crystal, space group, system, lab value, method, remark, result
sulvanite Cu3NbTe4, P-43m, -, a = 5.923 Å (powder), PBEsol, -, ρ 6.546 g/cc; mean NN distance 2.586 Å; cell length a 5.862 Å; Te-site bond length averaged over the 4 nearest neighbours 2.595 Å
Ba2NCl, R-3m, -, -, PBEsol, -, ρ 4.991 g/cc; mean NN distance 2.897 Å; cell length a 4.060 Å; cell parameter along the c axis 22.66 Å; Ba-site bond length averaged over the 3 nearest neighbours 2.767 Å
Al2AsP, P-4m2, periodic 1/1 multilayer, -, PBEsol, -, ρ 3.058 g/cc; mean NN distance 2.402 Å; cell length a 3.945 Å; cell parameter along the c axis 5.578 Å; average nearest-neighbor distance around P (CN = 4) 2.388 Å; average nearest-neighbor distance around As (CN = 4) 2.444 Å
hexagonal titanium diboride, -, -, "density = 4.52 g/cm³ (hexagonal, theoretical density), a = 3.03, c = 3.22 Å (hexagonal)", PBEsol, -, ρ 4.588 g/cc; mean NN distance 1.949 Å; cell length a 3.019 Å; cell parameter along the c axis 3.186 Å; Ti-site bond length averaged over the 12 nearest neighbours 2.361 Å
Mo2SbP, P-6m2, -, -, PBEsol, -, ρ 8.689 g/cc; mean NN distance 2.514 Å; cell length a 3.307 Å; cell parameter along the c axis 6.952 Å; Sb-site bond length averaged over the 6 nearest neighbours 2.733 Å
Sn3SiC4, P-43m, -, -, PBEsol, -, ρ 6.261 g/cc; mean NN distance 2.018 Å; cell length a 4.858 Å; average nearest-neighbor distance around Si (CN = 4) 1.928 Å; average nearest-neighbor distance around Sn (CN = 4) 2.168 Å
Os2Sc, P63/mmc, -, "a = 5.188, c = 8.505 Å (MgZn2 type (C14))", PBEsol, -, ρ 14.46 g/cc; mean NN distance 2.681 Å; cell length a 5.149 Å; cell parameter along the c axis 8.510 Å; Sc-site bond length averaged over the 16 nearest neighbours 3.060 Å
MoAl2, P6/mmm, -, -, r2SCAN, -, ρ 5.547 g/cc; mean NN distance 2.586 Å; cell length a 4.388 Å; cell parameter along the c axis 2.692 Å; Al-site bond length averaged over the 3 nearest neighbours 2.533 Å
LiRbO, P4/nmm, -, -, PBEsol, doubtful, ρ 3.705 g/cc; cell parameter along the c axis 7.861 Å
GaAlN2, P-4m2, -, -, PBEsol, -, ρ 4.743 g/cc; mean NN distance 1.914 Å; cell length a 3.141 Å; cell parameter along the c axis 8.851 Å; Al-site bond length averaged over the 4 nearest neighbours 1.899 Å
CaCd2As2, P-3m1, -, "density = 5.74 g/cm³ (CaAl2Si2 type, X-ray density, X-ray diffraction), a = 4.391, c = 7.184 Å", PBEsol, -, ρ 5.858 g/cc; mean NN distance 2.761 Å; cell length a 4.378 Å; cell parameter along the c axis 7.083 Å; As-site bond length averaged over the 7 nearest neighbours 2.855 Å
AlZrHfN3, I4mm, -, -, PBEsol, -, ρ 8.727 g/cc; mean NN distance 2.107 Å; cell length a 3.119 Å; cell parameter along the c axis 13.25 Å; Al-site bond length averaged over the 6 nearest neighbours 2.140 Å
ZnPbS2, P-4m2, -, -, r2SCAN, -, ρ 5.290 g/cc; mean NN distance 2.488 Å; cell length a 4.058 Å; cell parameter along the c axis 6.418 Å; Pb-site bond length averaged over the 4 nearest neighbours 2.833 Å
B2 ScAg, Pm-3m, -, "a = 3.412 Å (CsCl type, 298 K)", PBEsol, -, ρ 6.555 g/cc; mean NN distance 2.930 Å; cell length a 3.383 Å; Ag-site bond length averaged over the 8 nearest neighbours 2.930 Å
CdNi3N, Pm-3m, +3% isotropic strain within the (001) plane, -, PBEsol, -, ρ 8.867 g/cc; mean NN distance 2.062 Å; d_min(N–first shell) 1.852 Å; maximum distance from N to its first-shell neighbors 1.955 Å; εzz (z normal to the (001) plane) -2.454 %
Mo3Ta, Cmmm, -, -, PBEsol, -, ρ 12.28 g/cc; mean NN distance 2.702 Å; cell length a 3.161 Å; lattice parameter b 4.508 Å; cell parameter along the c axis 8.898 Å; Ta-site bond length averaged over the 8 nearest neighbours 2.763 Å
AuScSi, F-43m, -, -, PBEsol, -, ρ 7.832 g/cc; mean NN distance 2.649 Å; cell length a 6.118 Å; Si-site bond length averaged over the 4 nearest neighbours 2.649 Å
ZrTaAl2, P4/mmm, -, -, PBEsol, -, ρ 7.755 g/cc; mean NN distance 2.871 Å; cell length a 2.889 Å; cell parameter along the c axis 8.365 Å; Zr-site bond length averaged over the 12 nearest neighbours 2.952 Å
MnP-type platinum monogermanide, -, -, "a = 5.732, b = 3.701, c = 6.088 Å (diffraction, on the paper's own axes)", PBEsol, -, ρ 13.74 g/cc; mean NN distance 2.487 Å; cell length a 5.745 Å; lattice parameter b 3.701 Å; cell parameter along the c axis 6.086 Å; Ge-site bond length averaged over the 8 nearest neighbours 2.690 Å
cadmium telluride, -, uniaxial strain ε = +1.5% along [001], unstrained CdTe (F-43m): density = 5.854 g/cm³ (given as specific gravity), PBEsol, -, ρ 5.784 g/cc; mean NN distance 2.818 Å; d_min(Cd–first shell) 2.818 Å; maximum distance from Cd to its first-shell neighbors 2.818 Å; mean lateral strain ε_lat -0.595 %
AlGaSb2, I-42d, -, -, PBEsol, -, ρ 4.875 g/cc; mean NN distance 2.655 Å; cell length a 6.143 Å; cell parameter along the c axis 12.28 Å; Sb-site bond length averaged over the 4 nearest neighbours 2.660 Å
LaSCl, P4/nmm, -, "LaSCl (orthorhombic, α-CeSI type, Pbca): density = 4.16 g/cm³ (X-ray density, X-ray powder diffraction)", PBEsol, -, ρ 5.001 g/cc; mean NN distance 2.871 Å; cell length a 4.252 Å; cell parameter along the c axis 7.582 Å; Cl-site bond length averaged over the 12 nearest neighbours 3.132 Å
MgKAs, P4/nmm, -, "a = 4.546, c = 7.716 Å", PBEsol, -, ρ 2.899 g/cc; mean NN distance 2.956 Å; cell length a 4.528 Å; cell parameter along the c axis 7.728 Å; As-site bond length averaged over the 4 nearest neighbours 2.713 Å
PdRuHfSi2, I-4m2, -, -, PBEsol, -, ρ 9.716 g/cc; mean NN distance 2.455 Å; cell length a 3.901 Å; cell parameter along the c axis 9.931 Å; Pd-site bond length averaged over the 4 nearest neighbours 2.369 Å
ZnCdTe2, R3m, -, -, PBEsol, -, ρ 5.787 g/cc; mean NN distance 2.678 Å; cell length a 4.435 Å; cell parameter along the c axis 21.88 Å; Te-site bond length averaged over the 4 nearest neighbours 2.725 Å
BAl2As3, P3m1, -, -, PBEsol, -, ρ 4.042 g/cc; mean NN distance 2.267 Å; cell length a 3.801 Å; cell parameter along the c axis 9.504 Å; B-site bond length averaged over the 4 nearest neighbours 2.233 Å
RhNaTl2F6, Fm-3m, -, "density = 7 g/cm³ (elpasolite, powder), a = 8.526 Å (elpasolite, powder)", r2SCAN, -, ρ 7.091 g/cc; mean NN distance 2.218 Å; cell length a 8.470 Å; Tl-site bond length averaged over the 12 nearest neighbours 2.997 Å
Cd2Ca, P6/mmm, -, -, PBEsol, -, ρ 5.937 g/cc; mean NN distance 3.005 Å; cell length a 4.912 Å; cell parameter along the c axis 3.546 Å; Cd-site bond length averaged over the 10 nearest neighbours 3.212 Å
marcasite-type RuSb2, Pnnm, -, "density = 9.18 g/cm³ (loellingite, 298 K), a = 5.951, b = 6.674, c = 3.179 Å (X-ray diffraction, on the paper's own axes)", PBEsol, -, ρ 9.082 g/cc; mean NN distance 2.615 Å; cell length a 5.954 Å; lattice parameter b 6.663 Å; cell parameter along the c axis 3.176 Å; Sb-site bond length averaged over the 4 nearest neighbours 2.700 Å
Zr3TiN4, Pm-3m, -, -, r2SCAN, -, ρ 6.800 g/cc; mean NN distance 2.259 Å; cell length a 4.518 Å; Ti-site bond length averaged over the 6 nearest neighbours 2.259 Å
GaSc3N4, R-3m, -, -, PBEsol, -, ρ 5.035 g/cc; mean NN distance 2.198 Å; cell length a 3.137 Å; cell parameter along the c axis 30.25 Å; Ga-site bond length averaged over the 6 nearest neighbours 2.161 Å
PtAg3, Pm-3m, -, -, PBEsol, -, ρ 13.38 g/cc; mean NN distance 2.834 Å; cell length a 4.008 Å; average nearest-neighbor distance around Pt (CN = 12) 2.834 Å; average nearest-neighbor distance around Ag (CN = 12) 2.834 Å